Simulation summary

formula, symmetry, experiment, theory, remark, result
antifluorite Mg₂Ge, No. 225, "shear modulus = 46.9 GPa (single crystal, isotropic average of measured single-crystal elastic constants)", r2SCAN, -, modulus of rigidity 50 GPa; E-modulus 115 GPa
(111) Mg₆Ni₁₆As₇ surface, No. 225, -, RPBE, -, Ead of H using RPBE -0.52 eV; RPBE-calculated adsorption energy E_ads for CH₃ 0.53 eV; H adsorption energy minus CH₃ adsorption energy (RPBE) -1.05 eV
S₄O₁₁, No. 4, -, r2SCAN, -, modulus of rigidity 4 GPa; E-modulus 10 GPa
Ir₅Si₃, No. 55, -, r2SCAN, -, bulk modulus 252 GPa
Ca₃UO₄(CO₃)₂, No. 14, -, HSE06, -, calculated electronic band gap 3.77 eV
(001) Mg₅Rh₄Hg₂ surface, No. 123, -, RPBE, relaxed again to a c axis 8% longer than its try's, Ead of Cl using RPBE -0.03 eV
Ru₃BiSb₅, No. 31, -, HSE06, -, calculated electronic band gap 0.43 eV
Sc₆WN₈, No. 160, -, r2SCAN, -, formation energy from the elements -1.80 eV per atom